First-principles data

Within DFT (PBE), a (101) film of BaZn2As2 (about 12 Å thick (on the ordered crystal's own axes), with P for the outermost As) is found to have a computed band gap of 0.43 eV.
Experimentally, MgZnO2 (alloy, P63mc) has a band gap of 4.5 eV (film). MgZnO2 (Cm) was studied in DFT-LDA, where its computed band gap equals 1.68 eV.
Within PBEsol+D3(BJ), In2 S1 Sb2 Te5 (P1) is found to have a computed band gap of 0.00 eV.
Within r2SCAN meta-GGA, ordered PdSi₀.₇₅Ge₀.₂₅ (Pm) is found to have a computed band gap of 0.00 eV.